With M06-SX, we obtain for Ag4SeF2 (space group P2/m) a calculated bandgap energy of 0.0 eV.
With HSE06+D3(BJ), we obtain for BiSb5S2Te7 (space group Cm) a calculated smallest direct gap of 0.486 eV.
Calculations on Sc₅Fe₄Cu (space group P4/mmm, no. 123) with SevenNet-0 (machine-learned potential) (remark: without LO-TO splitting) yield a top zone-centre optical mode of 226 1/cm.
Calculations on RuCuAl₄ (space group P4/mmm, no. 123) (+0.75% biaxial strain in the (001) plane) with MACE-MPA-0 (machine-learned potential) yield an atomic volume of 17 Å^3/atom.
With hybrid DFT (HSE06), we obtain for Hf₂Ti₄NiSb (space group Pm, no. 6) (-1.6% biaxial strain in the (100) plane) a calculated bandgap energy of 0.0 eV.
Calculations on AgCoF₄ (space group Cmmm, no. 65) with DFT (LDA) yield a largest single-site spin moment (m_max) of 2.651 μB.
With SevenNet-l3i5 (machine-learned potential), we obtain for SmLa2O4Cl (space group P4/mmm) (remark: without LO-TO splitting) a top zone-centre optical mode of 520 1/cm.
Calculations on NF (space group P1̄, no. 2) with rev-vdW-DF2 yield a bulk modulus B0 of 6 GPa.
With GFN1-xTB (tight binding), we obtain for Ga₄NAs₃ (space group Cm, no. 8) (+1.5% shear strain between [010] and [100]) a strain energy of 0.374 meV/atom and a shear stress τ of 0.384 GPa.
With DFT-PBEsol, we obtain for MoNi2Ga (space group P4/mmm) a density of states within about 0.2 eV of the Fermi energy of 0.803 states/eV per atom and a mean Fermi velocity ⟨vF⟩ of 3.798 10⁵ m/s.
Calculations on ZrTi₂Pt₃Si₃ (space group P3m1, no. 156) (+1% biaxial strain in the (0001) plane) with M08-SO yield a calculated bandgap energy of 3.6 eV.
Calculations on RuRhNiCo (space group Cmm2) with DFT-PBEsol yield a density of states within about 0.2 eV of the Fermi energy of 1.800 states/eV per atom, a mean Fermi velocity ⟨vF⟩ of 2.307 10⁵ m/s, a spin polarization P close to the Fermi level of -28.32 % and a largest single-site spin moment (m_max) of 1.747 μB.
With DFT (r2SCAN), we obtain for BeAg₂SnTe₄ (space group P1, no. 1) an atomic volume of 30 Å^3/atom.
With DFT (r2SCAN), we obtain for La5Ga2Sn (space group I4/mcm) a volumetric mass density of 6.350 g cm⁻³, a nearest-neighbor distance averaged over all atoms of 3.208 Å, a unit cell dimension a of 8.564 Å, a unit-cell edge length c of 13.59 Å and an average Ga-site bond length (9 nearest neighbors) of 3.234 Å.
Calculations on Ba2BiTaO6 (space group R-3) (at 3 GPa) with DFT-PBEsol (remark: without LO-TO splitting) yield a top zone-centre optical mode of 781 1/cm.
With RPA@r2SCAN, we obtain for NbBSe (space group R3̄m, no. 166) a formation enthalpy of -0.9 eV/atom.
Calculations on FeMn₂Te₄ (space group C2/m, no. 12) with DFT-PBEsol yield a calculated bandgap energy of 0.0 eV.
With DFT-PBEsol, we obtain for SnCu₃O₄ (space group Amm2, no. 38) a calculated bandgap energy of 0.0 eV.
Calculations on Pb2SeBr2 (space group R-3m) (-3.6% uniaxial strain along [1-100]) with rev-vdW-DF2 yield a hole effective mass mh* harmonically averaged over directions of 0.499 m_e, a strain energy of 4.309 meV/atom and a σ (uniaxial, tension positive) of -1.115 GPa.
Calculations on Ni₃Fe (space group I4/mmm, no. 139) (on the lattice of Ni3Sn) with PET-OMat-S (machine-learned potential) yield a Hill shear modulus of 53.67 GPa, an E_VRH of 134.2 GPa, a C11 of 137.9 GPa, a C12 of 43.26 GPa, a C13 of 77.55 GPa and a C33 of 142.4 GPa.
With DFT (r2SCAN), we obtain for ordered Hf₀.₅Zr₀.₅Ni₂ (space group F4̄3m, no. 216) a density of states within about 0.2 eV of the Fermi energy of 0.740 states/eV per atom.
Calculations on Rh3Sn4 (space group R-3m) with PBEsol+DMFT yield a largest long-lived d-shell local moment in the paramagnetic state of 0.124 μB, a maximum short-time (τ = 0) d-shell moment of 1.127 μB and a mass enhancement m*/m of 1.083.
With TM, we obtain for PdS₂ (space group Pnnm, no. 58) (+2.4% biaxial strain in the (100) plane) an atomic volume of 18 Å^3/atom. Experimentally, unstrained PdS2 (Pbca) has a volume of 18.99 Å³/atom (diffraction).
Calculations on YGa₆As₇ (space group R3m, no. 160) with hybrid DFT (HSE06) yield an atomic volume of 24 Å^3/atom.
With DFT (r2SCAN), we obtain for AgCu₂Sb₄ (space group R3̄m, no. 166) a volumetric mass density of 7.613 g cm⁻³, a nearest-neighbor distance averaged over all atoms of 2.706 Å, a unit cell dimension a of 4.209 Å, a unit-cell edge length c of 30.79 Å and a mean radius of the first coordination shell around the antimony site of 2.833 Å.
Calculations on Cd₂Zn₅S₇ (space group R3m, no. 160) with MS1 yield a calculated bandgap energy of 2.0 eV.
Calculations on CdCoO₂ (space group P4/mmm, no. 123) with vdW-DF2 yield a magnetization M of 0.7 μ_B/atom.
Calculations on KMgBiCl₆ (space group P312, no. 149) (at 3 GPa) with SCAN0 yield a calculated bandgap energy of 5.8 eV.
Calculations on VRuCu₂ (space group P4/mmm, no. 123) with TM yield a density of states within about 0.2 eV of the Fermi energy of 0.604 states/eV per atom, a mean Fermi velocity ⟨vF⟩ of 3.185 10⁵ m/s, a spin polarization P close to the Fermi level of 8.80 % and a largest single-site spin moment (m_max) of 0.828 μB.
Calculations on PuCoC2 (space group Amm2) with DFT-PBEsol (remark: without LO-TO splitting) yield a top zone-centre optical mode of 1225 1/cm.
Calculations on MgHgZn3Te5 (space group Imm2) with WC yield a hole effective mass mh* harmonically averaged over directions of 0.211 m_e.
With BEEF-vdW, we obtain for Pd₂Ni₂GeSi (space group P4mm, no. 99) a formation enthalpy of -0.5 eV/atom.